cubic KYb3F10: theory against experiment

Volume
- calculated, r²SCAN: 13.18 Å³/atom
- expt.: 13.34 Å³/atom (diffraction)